Simulation summary

Within PBEsol+SOC, tetragonal YPd5Al2 in I4/mmm is found to have a D(E) averaged from about 0.2 eV below to about 0.2 eV above EF of 0.258 states/eV per atom.
Within DFT-PBEsol, CoPtPdNi5 in P4/mmm (+1% uniaxial strain along [110], other dimensions held) is found to have a total magnetic moment per atom of 0.71 μB per atom.
K2NiF4-type Sr2TiO4 was studied in GW (G₀W₀@PBEsol), where its calculated lowest direct bandgap equals 4.088 eV.
In3AlNSb3 in P3m1 was studied in LAK, where its D(E) averaged from about 0.2 eV below to about 0.2 eV above EF equals 0.129 states/eV per atom.
Within DFT-HSE06, cubic LiLuNiGe in F-43m is found to have a calculated electronic band gap of 0.75 eV.
trigonal U4ReOsAl6 in P-3m1 (+3% uniaxial strain along [0001]) was studied in PBEsol+SOC, where its total magnetic moment per atom equals 0.55 μB per atom.
Within PET-OMat-S (machine-learned potential), L12 Ni3Sn (-1.2% uniaxial strain along [001]) is found to have an elastic strain energy of 0.828 meV atom⁻¹ and a σ (uniaxial, tension positive) of -1.703 GPa.
rhombohedral La3In3ZrTe8 in R-3m (on the lattice of Y3In3ZrTe8) was studied in PET-OMAD-S (machine-learned potential), where its incompressibility equals 30 GPa.
hexagonal ScS in P63/mmc was studied in DFT-PBEsol, where its mass per unit volume equals 3.684 g/cc, its average nearest-neighbor distance ⟨dNN⟩ equals 2.594 angstrom, its cell parameter a equals 3.554 angstrom, its length of lattice vector c equals 6.348 angstrom and its average distance from the S site to its 6 nearest neighbors equals 2.594 angstrom. Experimentally, ScS (NaCl type, Fm-3m) has a density of 3.66 g/cm³ (298 K).
Within DFT-PBEsol, SrCuSeF in P4/nmm is found to have a mass per unit volume of 5.862 g/cc, an average nearest-neighbor distance ⟨dNN⟩ of 2.477 angstrom, a cell parameter a of 4.022 angstrom, a length of lattice vector c of 8.728 angstrom and an average distance from the Se site to its 4 nearest neighbors of 2.491 angstrom. As measured, SrCuSeF (P4/nmm) has a = 4.063, c = 8.842 Å (diffraction).
Within HSE12s+SOC, tetragonal ScTaN2O in P4mm (at 10 GPa) is found to have an elastic constant C44 of -44.52 GPa.
trigonal Cd2ZnS3 in P3m1 was studied in Stillinger-Weber (force field), where its incompressibility equals 74 GPa.
CTe2 in P42/mnm was studied in mBJ, where its calculated electronic band gap equals 1.35 eV.
Within HSEsol, triclinic HfZrPdS6 in P1 is found to have a calculated lowest direct bandgap of 1.648 eV.
Within MACE-MPA-0 (machine-learned potential), tetragonal Hf5Sb4 in I4/m is found to have an elastic constant C44 of 36.01 GPa, a νH of 0.231, an aggregate compressional wave velocity VP of 2.876 km/s, a polycrystalline shear wave velocity of 1.701 km/s and a ΘD (elastic) of 191.4 K.
trigonal MgPd3Cu2 in P-3m1 (+3% biaxial strain in the (10-10) plane) was studied in DFT-PBEsol, where its elastic strain energy equals 16.49 meV atom⁻¹ and its half-trace of the in-plane stress tensor (compression negative) equals 6.181 GPa.